Simulation summary

crystal  space group  case  theory  remark  highest optical phonon frequency at Γ [cm⁻¹]  expt.
cubic dirubidium sulfide  -  at a pressure of 8 GPa  DFT (PBEsol)  without LO-TO splitting  231  -
PtAl4  No. 139  -  EAM (force field)  without LO-TO splitting  302  -
ferroelectric LiNbO3  R3c  -  DFT (PBEsol)  without LO-TO splitting  877  LiNbO3 (R-3): highest zone-centre phonon = 738 cm⁻¹ (powder, Raman scattering)
SrSi2  P6/mmm  -  r2SCAN+D3(BJ)-ATM  without LO-TO splitting  435  -
cuprite dicopper oxide  -  at a pressure of 16 GPa  DFT (PBEsol)  without LO-TO splitting  766  Cu2O (Pn-3m) at ambient pressure: highest zone-centre phonon = 79 meV (Γ4- (Γ15-) mode)
CaZn5  No. 191  -  PET-OMAD-S (machine-learned potential)  without LO-TO splitting  233  -
TaTiMo  No. 107  -  DFT (PBEsol)  without LO-TO splitting  241  -
In2AlP3  No. 119  -  DFT (PBEsol)  without LO-TO splitting  406  -
NaZnN  No. 216  -  DFT (PBEsol)  without LO-TO splitting  405  -
TiTaGe2  No. 166  -  r2SCAN meta-GGA  without LO-TO splitting  276  -
L21 HfNi2Al  -  -  DFT (PBEsol)  without LO-TO splitting  287  -
PbFI  P4/nmm  -  DFT (PBEsol)  without LO-TO splitting  266  -
NbW3  Pm-3m  -  r2SCAN meta-GGA  without LO-TO splitting  229  -
NbRuRhCu  No. 99  -  DFT (PBEsol)  without LO-TO splitting  238  -
rock salt lanthanum monosulphide  -  -  DFT (PBEsol)  without LO-TO splitting  268  -
sphalerite-type cadmium(II) telluride  -  uniaxial strain ε = -3% along [111]  DFT (PBEsol)  without LO-TO splitting  145  unstrained CdTe (F-43m): highest zone-centre phonon = 141 cm⁻¹ (Raman scattering)